Computed values

formula  symmetry  system  experiment  functional  remark  highest Γ-point phonon frequency [1/cm]
GaAlNAs  R3m  with the lattice vectors of GaAlNP  -  r2SCAN  without LO-TO splitting  731
Sn5Ge4C3  Cm  -  -  PET-OMat-S (machine-learned potential)  without LO-TO splitting  995
Fr4Br3I  Cmmm  -  -  LC-ωPBE  without LO-TO splitting  76
Cd3HgS2Te2  P3m1  -  -  r2SCAN  without LO-TO splitting  275
Pt3Ag2Cu  P-3m1  uniaxial ε_[11-20] = +2%, ε⊥ = 0  -  PET-MAD-S 1.6 (machine-learned potential)  without LO-TO splitting  230
NbAs (niobium arsenide)  I41md  shear strain of +5.4% between the [100] and [001] directions  unstrained NbAs (body-centred tetragonal, non-centrosymmetric (C4v), I41md): highest zone-centre phonon = 275 cm⁻¹ (single crystal, 300 K, Raman spectroscopy)  r2SCAN  without LO-TO splitting  276
YHfAs  P4/nmm  -  -  HSE06  without LO-TO splitting  206
W3Fe5  P4/mmm  -  -  HSE06  without LO-TO splitting  319